The (100) surface plane of lanthanum tin oxide LaSnO (P4/nmm, #129) (10.1 Å film) was studied in HSE, where its calculated band gap equals 0.00 eV.

an ε-Fe3Ge(10-11) slab (6.0 Å film) was studied in r²SCAN (remark: doubtful), where its surface energy equals 1.93 J/m2.

Within optPBE-vdW, WC-type ZrTe is found to have a volume of 24.7 Å³/atom. In the lab, it shows a volume of 23.68 Å³/atom (diffraction).

S_{Se}× in ordered YSe0.75S0.25 (Pm-3m, #221) (32-atom cell) was studied in HSE, where its density of states within about 0.4 eV of the Fermi level equals 0.430 states/eV per atom.

V_{W}× in zirconium tungsten molybdenum sulfide ZrW2MoS8 (Cm, #8) (24-atom cell, from the pure elements) was studied in PET-OMAD-S (machine-learned potential) (remark: doubtful: it includes the strain energy of another functional's geometry), where its formation energy equals 6.28 eV.

Within vdW-DF-cx, Au3Cu intermetallic (Pmmm, #47) (remark: doubtful: it includes the strain energy of another functional's geometry) is found to have a formation energy of -0.03 eV/atom. When Au3Cu (phase not stated) is measured, the formation enthalpy is -16.1 kJ/mol (298 K).

Within AM05, V_{C}× in AlYCO (P6_3mc, #186) (32-atom cell) is found to have a calculated widest gap near the Fermi level of 0.603 eV and a calculated gap between filled and empty levels of 0.000 eV.

a tetragonal zircon VBiO4(100) slab (I4_1/amd, #141) (3.7 Å film) was studied in LDA, where its ionization potential equals 7.49 eV.

The (001) surface plane of barium indium oxide Ba2In2O5 (C2/m, #12) (5.9 Å film) was studied in SCAN+rVV10, where its electron affinity equals 3.55 eV.

RuCo5Cu2 (P-6m2) was studied in r²SCAN, where its lattice constant a equals 2.527 Å and its lattice constant c equals 16.53 Å.

Co2Pt3Cu3 (R3m) was studied in MACE-MPA-0 (machine-learned potential), where its elastic constant C44 equals 44.53 GPa and its Poisson's ratio (Hill average) equals 0.343.

Within r²SCAN, a neutral O vacancy (site 6 of 6) in SrBiNO5 (P1) (32-atom cell, from the pure elements) is found to have a formation energy of 1.33 eV.